Formula & Symmetry & Functional & Result & experimental value \\
\hline
CaLa2Zn2 & P4/mbm & r2SCAN meta-GGA & shear modulus of elasticity 15.5 GPa; Young's modulus E 40.8 GPa; lateral contraction ratio ν 0.32; volumetric mass density 5.07 g cm⁻³; bulk modulus −V(∂P/∂V) 36.9 GPa; universal anisotropic index 0.24 & - \\
Yb2Ni12As7 & P-6 & r2SCAN meta-GGA & K0 152 GPa & bulk modulus 111.3 GPa (powder, synchrotron XRD in a diamond anvil cell) \\